Computed values

| formula | symmetry | system | method | remark | effective mass of electrons [m_0] | experiment |
|---|---|---|---|---|---|---|
| PbFCl-type SrFBr | - | under +5.4% shear between [001] and [110] | r²SCAN | - | 0.52 | - |
| orthorhombic MgSiN2 | - | - | RPBE | - | 0.36 | - |
| InGa2Al3N6 | Cm | (010) plane strained biaxially by +1.2% | GGA-PBE | - | 0.20 | - |
| HfZrGeSiO8 | I-4 | (001) plane strained biaxially by +0.8% | GGA-PBE | - | 1.67 | - |
| Y2TeO6 | R-3 | - | GGA-PBEsol | - | 0.68 | - |
| ordered AlSe0.5S0.5 | R3m | - | PBE+D3(BJ) | - | 0.47 | - |
| HFeO2 | P-1 | 2 GPa | revTPSS | doubtful: the cell isn't fully relaxed | 4.92 | - |
| CsBaClI2 | Pmmm | - | GGA-PBEsol | - | 0.44 | - |
| Sn2GeMgO4 | - | sheet, uniaxially strained by -0.8% along a shortest lattice vector | r2SCAN+rVV10 | - | 1.49 | - |
| Bi2VSbO8 | I-4 | - | GGA-PBEsol | doubtful | 2.74 | - |
| Au3AsS3 | R3m | - | r²SCAN | - | 0.27 | - |
| ordered In0.75Ga0.25Se | P3m1 | -0.75% [1-100] uniaxial strain | PBEsol+D3(BJ) | - | 0.07 | - |
| Ga2Si2O7 | Fd-3m | 6 GPa | rSCAN | - | 0.32 | - |
| GeC3O8 | C2 | (001)-plane biaxial strain: +4.5%, cell clamped out of plane | optB88-vdW | - | 0.91 | - |
| TiGeN2O | Cc | under +2.25% shear between [001] and [100] | WC | doubtful | 2.14 | - |
| LiNbO3 | C2/m | +0.8% [100] uniaxial strain | GGA-PBEsol | doubtful | 2.41 | - |
| BaAl2HfO6 | P4/mmm | - | BLYP | - | 0.56 | - |
| Y2ScTaO7 | Cmmm | in the La2ScTaO7 lattice | GGA-PBE | doubtful | 2.65 | - |
| In2Ga2SSe3 | P3m1 | - | PBE+D3(BJ) | - | 0.11 | - |
| 39R-SiC | - | (0001) plane strained biaxially by +4.5% | mBJ | - | 0.47 | unstrained SiC (phase not stated): electron mass 0.6 m_e |
| Rb2HgF4 | I4/mmm | 0.5 GPa | GGA-PBEsol | - | 0.61 | - |
| CuBF4 | Cmcm | in the NaBF4 lattice | RPBE | - | 0.68 | - |
| In2BAlN4 | I-4 | - | r²SCAN | - | 0.23 | - |
| K2LiLuCl6 | R-3m | - | r2SCAN+rVV10 | - | 0.61 | - |
| rock-salt LiBr | - | - | r²SCAN | - | 0.37 | - |
| HfSiO4 | I-4m2 | - | LDA | - | 1.62 | - |
| defect chalcopyrite CdGa2Se4 | - | (001)-plane biaxial strain: -3%, cell clamped out of plane | GGA-PBEsol | - | 0.13 | unstrained CdGa2Se4 (I-4): electron mass 0.14 m_e (single crystal, 13 K, analysis of measured exciton spectra) |
| monoclinic Ba2BiTaO6 | - | - | GGA-PBE | - | 0.49 | - |
| Cd3AlGaSnO8 | Cm | +1% biaxial strain in the (010) plane | GGA-PBE | - | 0.17 | - |
| TiO2-II | Pbcn | (100) plane strained biaxially by +0.75% | GFN1-xTB (tight binding) | doubtful | 4.33 | unstrained TiO2 (anatase, I41/amd): electron mass 1 m_e (smallest effective mass, slightly oxygen-deficient) |
| Ba2SrSi6N2O12 | P3 | 12 GPa | GLLB-SC | - | 0.54 | - |
| ordered Si1.5Ge1.5N4 | R3 | +1.5% [0001] uniaxial strain | PBE+D3(BJ) | - | 0.33 | - |